Computed values

[LDA] trigonal ordered MoS0.5Se1.5 [P-3m1], neutral sulfur antisite on the molybdenum site (SMo) (next to 3 S and 3 Se), cell size N_atoms = 36: total magnetic moment per cell = 0.000 Bohr magnetons, maximum local spin moment = 0.000 Bohr magnetons
[PBEsol] monoclinic Na2IrO3 [C2/m] (remark: doubtful: it includes the strain energy of another functional's geometry): enthalpy of formation = -1.23 eV per atom
[PBE] monoclinic NiCu5 [P2/m], (001) surface plane, 12.5 Å thick: average nearest-neighbor distance ⟨dNN⟩ = 2.525 Å, film thickness t from the outermost nuclear positions = 10.38 Å, shortest nearest-neighbor distance = 2.511 Å
[r2SCAN+rVV10] rhombohedral WS2: mh* (harmonic average over directions) = 0.655 m_e; vs experiment: WS2 (single layer, P63/mmc): hole mass 0.39 m_e (monolayer, film, 300 K, parabolic fit of ARPES bands)
[optB88-vdW] monoclinic NbW3SeS3Te4 [Pm]: enthalpy of formation = -0.52 eV per atom
[HSE06] orthorhombic ordered Hf0.25Ti0.75O2 [Immm], neutral titanium vacancy defect (VTi) (site 2 of 2), cell size N_atoms = 36 (remark: doubtful: the cell, or its vacuum, may be too small for this result): computed largest energy gap near the Fermi level = 1.315 eV, maximum local spin moment = 0.895 Bohr magnetons
[r2SCAN] tetragonal Ta2AgAl5 [P4/mmm], neutral aluminum vacancy defect (VAl) (next to 8 Al and 4 Ta), cell size N_atoms = 32: average outward relaxation of the first-neighbor shell around the defect = -0.012 Å, maximum host-atom displacement = 0.057 Å
[SevenNet-l3i5 (machine-learned potential)] monoclinic Ni3Te2 [P21/m], (010) surface plane, 3.7 Å thick: surface energy per unit area = 0.57 J m-2